First-principles data

IrCuAl intermetallic (P3m1, no. 156) was studied in MACE-MPA-0 (machine-learned potential), where its E_f equals -0.23 eV/atom. Within SevenNet-0 (machine-learned potential), CoGe (cobalt monogermanide) (F-43m, no. 216) is found to have a K0 of 110 GPa. Within DFT (r2SCAN), ordered Hf0.25Zr0.75Se2 (C222, no. 21) is found to have a calculated density of 5.585 g/cc, an average nearest-neighbor distance ⟨dNN⟩ of 2.653 Å, an a of 7.527 Å, a b-axis length of 11.38 Å, a c of 7.527 Å and a mean distance d_avg of the 3 nearest atoms from the Se site of 2.665 Å. LiCuCl2 (R-3m) was studied in PBE+D3, where its electron effective mass equals 0.37 m0. Within PW91, a sheet of MgZnCl4 is found to have an ionisation energy of 8.02 eV. WNbS2Te2 (P3m1, no. 156) (+0.5% uniaxial deformation along [1-100]) was studied in DFT-LDA, where its DOS near EF (about ±0.2 eV) equals 0.647 states/eV per atom. Within DFT (PBEsol), the silver lithium tantalum oxide AgLiTa2O6 (Cmmm, no. 65) (in the unit cell of NaLiTa2O6) is found to have a hole effective mass mh* harmonically averaged over directions of 0.820 m0. A 2D sheet of SnGeS2Se2 (uniaxially strained by +2% along a shortest lattice vector, transverse dimensions unchanged) was studied in WC, where its strain energy per atom equals 3.037 meV per atom and its in-plane uniaxial stress (+ tensile, − compressive) equals 1.356 N/m. Within PET-OMat-S (machine-learned potential), Ag3Cu2NiSn2 (Pm) (+1.5% biaxial strain in the (001) plane) is found to have a mean atomic volume of 17.0 Å3/atom. orthorhombic thallous iodide was studied in DFT (PBEsol), where its mean atomic volume equals 37.0 Å3/atom. Experiment gives it a volume of 38.86 Å³/atom (diffraction). CdCl2 (cadmium dichloride) (R-3m, no. 166) was studied in vdW-DF-cx, where its calculated electronic band gap equals 3.52 eV. In the lab, it shows a band gap of 6.4 eV (single crystal, near-normal-incidence reflectance). A sheet of Bi2Sb2Te3Se3 was studied in DFT (PBE), where its a equals 4.238 Å, its b-axis length equals 7.332 Å, its average nearest-neighbor distance ⟨dNN⟩ equals 2.900 Å, its distance between the outermost atomic planes equals 7.675 Å, its min. Sb–1NN distance equals 2.694 Å and its first-shell Sb bond distance (max.) equals 3.374 Å. Within SevenNet-l3i5 (machine-learned potential), TaWS3Se (P3m1) (remark: doubtful: it includes the strain energy of another functional's geometry) is found to have an E_f of -0.84 eV/atom. ordered Mg0.5Zn0.5Se (R3m, no. 160) was studied in PET-MAD-S 1.6 (machine-learned potential), where its frequency of the lowest Γ-point optical mode (negative values denote imaginary frequencies) equals 56.17 cm^-1. Cs2Ge2Cl3Br3 (Cm) was studied in PET-OMat-S (machine-learned potential), where its mean atomic volume equals 36.6 Å3/atom. ordered Ge0.25Si0.75O2 (C2, no. 5) (under biaxial strain of +0.8% in the (001) plane) was studied in PBE+D3(BJ), where its calculated minimum direct band gap equals 4.996 eV.